Computed values

Formula, Symmetry, measured, Functional, Remark, Heat of formation [eV/atom]
KCl, "F4̄3m, No. 216", "KCl (Fm-3m): formation enthalpy -437 kJ/mol, or -2.26 eV/atom (298 K)", PBE, -, -1.89
Hf₂Nb₃C₂N₃, "Imm2, No. 44", -, PBE, -, -1.10
Cu₂CsI₃, "Cmcm, No. 63", -, SevenNet-0+D3(BJ) (machine-learned potential), doubtful: it relaxed to a cell whose proportions differ from the given one's by over 8%, -0.83
KNaTa2Se6, P4/mmm, -, PBEsol, -, -0.68
YNaF₄, "R3̄m, No. 166", "YNaF4 (alloy, P-6): formation enthalpy -2311 kJ/mol (298 K, oxide melt solution calorimetry)", PET-MAD-S 1.6 (machine-learned potential), -, -3.97
ZnSiCl₆, "R3̄, No. 148", -, WC, doubtful: it includes the strain energy of another functional's geometry, -0.98
Nb₂SeS, "P6̄m2, No. 187", -, PET-OMat-S (machine-learned potential), -, -0.72
Ti2Pd3AlCl2, I-4m2, -, PET-OMat-S (machine-learned potential), doubtful: it includes the strain energy of another functional's geometry, -0.77
Nb2VN3, P-6m2, -, r²SCAN, -, -1.32
Mg2HgZnS4, Cm, -, PBE+D3, doubtful: it includes the strain energy of another functional's geometry, -1.02
Bi₂Cd₂O₇, "C2/m, No. 12", -, PBEsol, doubtful: it relaxed to a cell whose proportions differ from the given one's by over 8%, -0.77
δ′-Ti2N, I41/amd, Ti2N (P42/mnm): formation enthalpy -397.4 kJ/mol (handbook value quoted as experimental), PBE, doubtful: it includes the strain energy of another functional's geometry, -1.33
GeSi₂O₆, "C222, No. 21", -, PBEsol, -, -2.46
CoPt2NiAl4, Pm, -, SevenNet-0 (machine-learned potential), -, -0.76
spinel In₂CdS₄, -, -, MACE-MPA-0 (machine-learned potential), -, -0.61
Co₉Ta₂Ti, "P4/mmm, No. 123", -, PBE, doubtful: it includes the strain energy of another functional's geometry, -0.22